formula & symmetry & system & method & remark & computed band gap E$_g$ [eV] & experimental value \\
\hline
MgLa$_3$Fe & Pm$\bar{3}$m & - & PBEsol & - & 0.00 & - \\
InAl$_7$As$_7$P & Cm & pressure: 6 GPa & HSE06 & - & 1.86 & - \\
Ba$_4$Mg$_4$AsP$_3$O$_2$ & Amm2 & -1.5% biaxial strain parallel to (010) & HSE06 & - & 0.90 & - \\
SnC2N2Se2 & P-1 & on the lattice of SnC2N2S2 & DD-r²SCANH & - & 3.11 & - \\
Ba$_2$AgSbO$_6$ & I4/m & uniaxially strained by +2.4% along [001] & BLYP+D3(BJ) & - & 0.96 & - \\
wurtzite beryllium monoxide & P6$_3$mc & - & HSE06 & - & 9.62 & band gap 10.4 eV \\
rock-salt yttrium(III) nitride & - & uniaxially strained by +2% along [001] & PBE0 & - & 1.73 & unstrained YN (Fm-3m): band gap 1.5 eV \\
ScBiS$_3$ & P$\bar{1}$ & P$\bar{1}$ chemical order, 75% hetero-pairs & WC & - & 1.49 & - \\
Rb2CuCl3 & I4/mmm & - & SCAN & - & 1.78 & - \\
ilmenite zinc tin trioxide & - & +0.75% shear, axes [11$\bar{2}$0] and [0001] & vdW-DF-cx & - & 1.53 & unstrained ZnSnO3 (R-3): band gap 3.7 eV (powder, optical absorption) \\
BaLiPt & P4/nmm & - & BLYP & - & 0.00 & - \\
silicon(IV) chloride & I$\bar{4}$3m & pressure: 1.5 GPa & LDA (VWN) & - & 5.34 & - \\
HfNb$_2$WC$_3$ & R3m & - & SOGGA11 & - & 0.00 & - \\
Ca4MgTe5 & R-3m & at 6 GPa & HSE06 & - & 1.95 & - \\
Mg$_2$Au$_2$Ga & Immm & ε$_{biax}$ = +3% in the (010) plane, all other strains zero & BLYP & doubtful: it relaxed to a cell whose proportions differ from the given one's by over 8% & 0.00 & - \\
Pt$_3$Se & Cmcm & - & r2SCAN & - & 0.00 & - \\
TiSi & Cmmm & - & PBEsol+DMFT & - & 0.00 & TiSi (Pnma): band gap 0 eV (metallic, no gap) \\
C16H4Br4N4 & P-1 & - & CAM-B3LYP+SOC & - & 4.76 & - \\
Cs2TaOBr5 & I4mm & - & ωB97X & - & 8.01 & - \\
Y3Co3Sn & Cmcm & - & HSE06 & doubtful: the cell isn't fully relaxed & 0.00 & - \\
Fe$_4$Pt$_3$Ni & I4/mmm & - & r2SCAN & - & 0.00 & - \\
wurtzite-stannite Cu2CdGeS4 & Pmn21 & +0.5% biaxial strain in the (010) plane & HSE06 & - & 1.76 & unstrained Cu2CdGeS4 (orthorhombic, Pmn21): band gap 2.05 eV \\
CsLiHgTe$_2$ & I$\bar{4}$m2 & - & HSE06 & - & 1.53 & - \\
Cd$_2$Hg$_8$Se$_3$STe$_6$ & Pm & - & SCAN0 & - & 0.47 & - \\